DFT results

As1 Cu3 S4 (Pm) by DFT-PBEsol → volume per atom 18.0 Å^3/atom; vs lab value: As1 Cu3 S4 (Pmn21): volume = 18.37 Å³/atom (diffraction)
MoRuIrO6 (P3m1) by PET-OMat-S (machine-learned potential) → volume per atom 10.0 Å^3/atom
Ag4 La5 Sn1 (P4/mmm) by DFT-PBEsol → volume per atom 26.9 Å^3/atom
Li1 Na2 P1 Se4 (I-4) by DFT (r2SCAN) → volume per atom 24.7 Å^3/atom